First-principles data

gallium(III) arsenide (P6_3mc), with the lattice vectors of InAs
functional: DFT-r2SCAN
elastic tensor component C44: 29.28 GPa
Poisson's ratio ν_H in the Hill approximation: 0.027
polycrystalline longitudinal elastic wave velocity v_l: 3.831 km s⁻¹
polycrystalline transverse sound velocity: 2.670 km s⁻¹
θ_D from elastic constants: 282.8 K
lab value: unstrained GaAs (F-43m): Poisson's ratio = 0.24, longitudinal speed of sound = 5.09 km/s (298 K), transverse speed of sound = 3.35 km/s (300 K); unstrained GaAs (zincblende, F-43m): Debye temperature = 344 K (300 K)

PdNi (P6_3/mmc)
functional: MACE-MPA-0 (machine-learned potential)
elastic tensor component C44: 66.98 GPa
Poisson's ratio ν_H in the Hill approximation: 0.319
polycrystalline longitudinal elastic wave velocity v_l: 5.102 km s⁻¹
polycrystalline transverse sound velocity: 2.632 km s⁻¹
θ_D from elastic constants: 369.4 K

ordered Hg0.5Zn0.5Se (P3m1)
functional: Stillinger-Weber (force field)
elastic tensor component C44: 17.42 GPa
Poisson's ratio ν_H in the Hill approximation: 0.331
polycrystalline longitudinal elastic wave velocity v_l: 3.573 km s⁻¹
polycrystalline transverse sound velocity: 1.798 km s⁻¹
θ_D from elastic constants: 204.5 K

GaAlP2 (P-4m2)
functional: MACE-MPA-0 (machine-learned potential)
elastic tensor component C44: 56.80 GPa

WZ indium(III) arsenide
functional: GFN1-xTB (tight binding)
elastic tensor component C44: 11.21 GPa
Poisson's ratio ν_H in the Hill approximation: 0.374
empirical Vickers hardness estimate: 2.213 GPa
polycrystalline longitudinal elastic wave velocity v_l: 3.600 km s⁻¹
polycrystalline transverse sound velocity: 1.617 km s⁻¹
θ_D from elastic constants: 178.6 K
lab value: InAs (F-43m): Poisson's ratio = 0.282 (isotropic average of measured elastic constants), Knoop hardness = 380 kgf/mm² (25 g load, orientation-dependent), longitudinal speed of sound = 4.2 km/s, transverse speed of sound = 2.35 km/s, Debye temperature = 250 K

AlInCdO4 (R3m)
functional: SevenNet-0 (machine-learned potential)
elastic tensor component C44: 24.62 GPa
Poisson's ratio ν_H in the Hill approximation: 0.390
polycrystalline longitudinal elastic wave velocity v_l: 5.701 km s⁻¹
polycrystalline transverse sound velocity: 2.426 km s⁻¹
θ_D from elastic constants: 349.6 K

GaAlIn2Se6 (P-6m2)
functional: SevenNet-0 (machine-learned potential)
elastic tensor component C44: 17.94 GPa
Poisson's ratio ν_H in the Hill approximation: 0.446

fcc iridium (Fm-3m)
functional: DFT-PBEsol
elastic tensor component C44: 286.5 GPa
Poisson's ratio ν_H in the Hill approximation: 0.240
polycrystalline longitudinal elastic wave velocity v_l: 5.601 km s⁻¹
polycrystalline transverse sound velocity: 3.275 km s⁻¹
θ_D from elastic constants: 448.1 K
lab value: C44 = 256 GPa (single crystal, 300 K), Poisson's ratio = 0.26 (fcc, 293 K), longitudinal speed of sound = 5285 m/s, or 5.285 km/s (polycrystal, 293 K), transverse speed of sound = 3050 m/s (fcc), Debye temperature = 420 K (calorimetric, limit T to 0 K)

Ce4MnFe3Si4 (P-4m2)
functional: PET-OMat-S (machine-learned potential)
elastic tensor component C44: 7.20 GPa
Poisson's ratio ν_H in the Hill approximation: 0.344

AlRuTi2 (P4/mmm)
functional: PET-OMat-S (machine-learned potential)
elastic tensor component C44: 73.07 GPa
Poisson's ratio ν_H in the Hill approximation: 0.357

beta-indium monoselenide
functional: PET-OMAD-S+D3(BJ) (machine-learned potential)
elastic tensor component C44: 7.38 GPa

AlCuCo (P3m1)
functional: PET-OMat-S (machine-learned potential)
elastic tensor component C44: 54.45 GPa
Poisson's ratio ν_H in the Hill approximation: 0.324
polycrystalline longitudinal elastic wave velocity v_l: 5.508 km s⁻¹
polycrystalline transverse sound velocity: 2.809 km s⁻¹
θ_D from elastic constants: 404.9 K

Al2GaIn4Sb7 (R3m)
functional: MACE-MPA-0 (machine-learned potential)
elastic tensor component C44: 17.01 GPa

ordered Ba0.5Sr0.5Si2 (P-3m1)
functional: PET-OMat-S (machine-learned potential)
elastic tensor component C44: 48.59 GPa

Co2InSb (P-6m2)
functional: SevenNet-0 (machine-learned potential)
remark: doubtful: it relaxed to a cell whose proportions differ from the given one's by over 8%
elastic tensor component C44: 58.01 GPa
Poisson's ratio ν_H in the Hill approximation: 0.373
polycrystalline longitudinal elastic wave velocity v_l: 4.354 km s⁻¹
polycrystalline transverse sound velocity: 1.960 km s⁻¹
θ_D from elastic constants: 254.9 K

Ga2InAs3 (P3m1)
functional: PET-MAD-S 1.6 (machine-learned potential)
elastic tensor component C44: 30.52 GPa
Poisson's ratio ν_H in the Hill approximation: 0.260
empirical Vickers hardness estimate: 5.112 GPa
polycrystalline longitudinal elastic wave velocity v_l: 4.410 km s⁻¹
polycrystalline transverse sound velocity: 2.512 km s⁻¹
θ_D from elastic constants: 285.4 K

t-tellurium
functional: PBE+D3(BJ)
remark: doubtful
elastic tensor component C44: 47.62 GPa
Poisson's ratio ν_H in the Hill approximation: 0.230
lab value: C44 = 31.8 GPa (single crystal), Poisson's ratio = 0.33 (hexagonal)

In2GaSbAs2 (I-4m2)
functional: DFT-PBE
remark: doubtful
elastic tensor component C44: 31.08 GPa
Poisson's ratio ν_H in the Hill approximation: 0.281
empirical Vickers hardness estimate: 3.595 GPa
polycrystalline longitudinal elastic wave velocity v_l: 3.834 km s⁻¹
polycrystalline transverse sound velocity: 2.117 km s⁻¹
θ_D from elastic constants: 226.7 K

SnHgLu (F-43m)
functional: DFT-PBEsol
elastic tensor component C44: 1.50 GPa
polarization-averaged intraband plasma energy: 5.160 eV
direction-averaged resistivity scaling figure of merit (ρ_0λ): 12.33 10⁻¹⁶ Ω m²
Poisson's ratio ν_H in the Hill approximation: 0.483
polycrystalline longitudinal elastic wave velocity v_l: 2.522 km s⁻¹
polycrystalline transverse sound velocity: 0.451 km s⁻¹

ordered In0.5Ga0.5Sb (P3m1)
functional: PBE+D4
remark: doubtful
elastic tensor component C44: 18.69 GPa
Poisson's ratio ν_H in the Hill approximation: 0.284
empirical Vickers hardness estimate: 3.501 GPa
polycrystalline longitudinal elastic wave velocity v_l: 3.721 km s⁻¹
polycrystalline transverse sound velocity: 2.045 km s⁻¹
θ_D from elastic constants: 213.7 K

AlBNAs (P-6m2)
functional: DFT (LDA)
remark: doubtful
elastic tensor component C44: 9.02 GPa
Poisson's ratio ν_H in the Hill approximation: 0.243

Ti4TaC5 (I4/mmm)
functional: MACE-MPA-0 (machine-learned potential)
elastic tensor component C44: 189.3 GPa
Poisson's ratio ν_H in the Hill approximation: 0.205
polycrystalline longitudinal elastic wave velocity v_l: 9.133 km s⁻¹
polycrystalline transverse sound velocity: 5.565 km s⁻¹
θ_D from elastic constants: 838.8 K

FeRuBi2O6 (R3)
functional: MACE-MPA-0 (machine-learned potential)
elastic tensor component C44: 45.52 GPa

CdSrF4 (P4/mmm)
functional: PET-MAD-S 1.6 (machine-learned potential)
elastic tensor component C44: 12.86 GPa
Poisson's ratio ν_H in the Hill approximation: 0.369
polycrystalline longitudinal elastic wave velocity v_l: 4.862 km s⁻¹
polycrystalline transverse sound velocity: 2.213 km s⁻¹
θ_D from elastic constants: 304.5 K

GaZn2LaAs (P4/nmm)
functional: PET-OMat-S (machine-learned potential)
elastic tensor component C44: 29.66 GPa
Poisson's ratio ν_H in the Hill approximation: 0.352
polycrystalline longitudinal elastic wave velocity v_l: 3.800 km s⁻¹
polycrystalline transverse sound velocity: 1.815 km s⁻¹
θ_D from elastic constants: 221.8 K

ordered InP0.5As0.5 (I-42d)
functional: PET-MAD-S 1.6 (machine-learned potential)
elastic tensor component C44: 36.58 GPa
Poisson's ratio ν_H in the Hill approximation: 0.306
empirical Vickers hardness estimate: 4.061 GPa
polycrystalline longitudinal elastic wave velocity v_l: 4.319 km s⁻¹
polycrystalline transverse sound velocity: 2.284 km s⁻¹
θ_D from elastic constants: 253.3 K

L12 Pt3Sc (Pm-3m)
functional: r2SCAN+rVV10
elastic tensor component C44: 128.9 GPa
Poisson's ratio ν_H in the Hill approximation: 0.300
polycrystalline longitudinal elastic wave velocity v_l: 4.693 km s⁻¹
polycrystalline transverse sound velocity: 2.510 km s⁻¹
θ_D from elastic constants: 333.6 K

Zn3Cd2MgO6 (P3m1)
functional: MACE-MPA-0 (machine-learned potential)
elastic tensor component C44: 23.65 GPa

Ga2FeMn (P4/mmm)
functional: PET-OMat-S (machine-learned potential)
elastic tensor component C44: 65.45 GPa
Poisson's ratio ν_H in the Hill approximation: 0.290
polycrystalline longitudinal elastic wave velocity v_l: 4.535 km s⁻¹
polycrystalline transverse sound velocity: 2.466 km s⁻¹
θ_D from elastic constants: 347.2 K

BiFe4NaO8 (R3m)
functional: SevenNet-0 (machine-learned potential)
remark: not the ground state
elastic tensor component C44: 16.68 GPa
Poisson's ratio ν_H in the Hill approximation: 0.366
polycrystalline longitudinal elastic wave velocity v_l: 4.789 km s⁻¹
polycrystalline transverse sound velocity: 2.203 km s⁻¹
θ_D from elastic constants: 318.6 K

ZnNi2Nb (P4/mmm)
functional: PET-OMat-S (machine-learned potential)
elastic tensor component C44: 107.8 GPa
Poisson's ratio ν_H in the Hill approximation: 0.314
polycrystalline longitudinal elastic wave velocity v_l: 5.488 km s⁻¹
polycrystalline transverse sound velocity: 2.859 km s⁻¹
θ_D from elastic constants: 402.8 K

ZnCuO2 (P3m1)
functional: SevenNet-l3i5 (machine-learned potential)
elastic tensor component C44: 16.14 GPa
Poisson's ratio ν_H in the Hill approximation: 0.435
polycrystalline longitudinal elastic wave velocity v_l: 4.835 km s⁻¹
polycrystalline transverse sound velocity: 1.642 km s⁻¹
θ_D from elastic constants: 242.4 K